Within AM05, chalcopyrite AgInTe2 is found to have a formation energy of -0.25 eV per atom. As measured, it has a formation enthalpy of -115.1 kJ/mol (powder, 298 K, solid-state EMF at 420-489 K).